## IrBiAs [P2_1/c, #14]
r²SCAN results
formation energy: -0.33 eV per atom

## alpha-ditantalum carbide [P-3m1, #164]
GGA-PBEsol results
phonon-limited resistivity at 300 K along the best direction: 12.94 μΩ cm
ratio of the highest to the lowest resistivity by direction: 1.23
resistivity at 300 K of a square wire 8 nm wide: 40.7 μΩ cm

## CaBr2 (calcium dibromide) [R-3m, #166]
r2SCAN+rVV10 results
formation energy: -2.30 eV per atom
lab value: CaBr2 (orthorhombic, Pnnm): formation enthalpy -674 kJ/mol, or -2.33 eV/atom

## TiSe (titanium(II) selenide) [P-6m2, #187]
r²SCAN results
volume: 17.1 Å³ per atom
lab value: TiSe (P63/mmc): volume 17.06 Å³/atom (diffraction)

## CaCN2 (calcium carbodiimide) [R-3m, #166]
a calculation of effective masses (r2SCAN on HSE06's structure, without spin-orbit coupling) results
mean hole mass: 1.07 mₑ
density-of-states mass of the electrons: 0.63 mₑ
electron mass in the lightest direction: 0.52 mₑ
electron mass in the heaviest direction: 0.98 mₑ
electrons' distance to the next band at their edge: 2.67 eV
density-of-states mass of the holes: 1.97 mₑ

## CrSeCl [Pmmn]
r²SCAN results
theoretical band gap: 0.52 eV

## Ta3O7F [Pmmn, #59]
r2SCAN+rVV10 results
volume: 12.0 Å³ per atom

## Zr3N4 (trizirconium tetranitride) [R-3m, #166]
r2SCAN+rVV10 results
remark: without LO-TO splitting
highest zone-center phonon frequency: 689 cm⁻¹

## PbGa2GeS6 [P1, #1]
HSE results
theoretical least direct gap: 3.64 eV
lab value: PbGa2GeS6 (Fdd2): band gap 2.37 eV

## Rh2IrH2 [I4/mmm]
GGA-PBEsol results
formation energy: 0.04 eV per atom

## SrMg2Ga2N4 [Cm, #8]
HSE results
theoretical least direct gap: 2.99 eV

## Tl2SnGeI6 [R3, #146]
optB86b-vdW results
volume: 41.4 Å³ per atom

## SrGeP2S6 [P2_1, #4]
HSE results
theoretical least direct gap: 3.19 eV

## Cs2AgPdI5 [P4/mmm, #123], start: HSE06
GW (G0W0@HSE06) results
theoretical band gap: 1.34 eV

## RbCdSbTe3 [Cmc2_1, #36]
r2SCAN+rVV10 results
volume: 35.0 Å³ per atom

## PbSnTe2 [R-3m]
HSE results
theoretical band gap: 0.66 eV

## hexagonal antiperovskite Ba3BiN
r2SCAN+rVV10 results
static dielectric constant: 32.0

## Ca3Rh4Sn4 [I-43m, #217]
r²SCAN results
net magnetic moment: 0.00 μB per atom

## KLaNb2O7 [Cmcm, #63]
a learned potential, on a structure that the potential relaxed and DFT didn't results
volume by a learned potential, on a structure that it relaxed and DFT didn't: 13.34 Å³ per atom
formation energy by a learned potential, on a structure that it relaxed and DFT didn't: -3.081 eV per atom
energy above rivals by a learned potential, on a structure that it relaxed and DFT didn't: 55 meV per atom

## Th3P4 [I-43d]
r2SCAN+rVV10 results
volume: 23.1 Å³ per atom
lab value: volume 22.85 Å³/atom (diffraction)

## ordered PtSe0.25S0.75 [P-42m, #111], temperature: 300
Boltzmann equation in PET-MAD, on a structure that the potential relaxed and DFT didn't results
mean lattice thermal conductivity at 300 K by the Boltzmann equation in a learned potential: 43.39 W/(m K)
lattice thermal conductivity in its best direction at 300 K by the Boltzmann equation in a learned potential: 44.79 W/(m K)
lattice thermal conductivity in its worst direction at 300 K by the Boltzmann equation in a learned potential: 40.6 W/(m K)
ratio of the best direction's lattice thermal conductivity to the worst's at 300 K by the Boltzmann equation in a learned potential: 1.10
mean lattice thermal conductivity with one isotope of each element at 300 K by the Boltzmann equation in a learned potential: 44.39 W/(m K)
mean width of the phonons, as a share of their frequency, at 300 K by the Boltzmann equation in a learned potential: 0.3 %

## NaZnP [P4/nmm, #129]
r2SCAN+rVV10 with independent particles and HSE06's gap results
electronic permittivity by independent particles: 7.82
spread of the onset of absorption between polarisations: 0.50 eV
limiting solar efficiency of a film 500 nm thick: 11.3 %
absorption coefficient at 589 nm: 0.01 per μm

## Cs2ZrI2Cl4 [I4/mmm]
HSE results
theoretical least direct gap: 3.50 eV

## ZrRhSi [Pnma]
r²SCAN results
net magnetic moment: 0.00 μB per atom

## Pb2(C2O4)Cl2 [C2/m, #12]
HSE results
theoretical band gap: 4.29 eV

## Sr2MgGe2 [P4/mbm, #127]
r2SCAN, from the optical spectrum results
plasma energy of the free electrons: 2.58 eV

## LiMg2Si [Fm-3m]
r²SCAN results
formation energy: -0.03 eV per atom

## Mn2F5 [P-1, #2]
r2SCAN+U results
theoretical band gap: 1.14 eV

## CuSiPS [Pmn21]
HSE results
theoretical band gap: 1.00 eV

## Si8B2As4O25 [R3, #146]
r2SCAN+rVV10 results
net magnetic moment: 0.00 μB per atom

## AuBr2Cl [Pnnm, #58]
r2SCAN+rVV10 results
net magnetic moment: 0.00 μB per atom

## K2Hg3Sb [P-6m2, #187]
r²SCAN results
formation energy: -0.33 eV per atom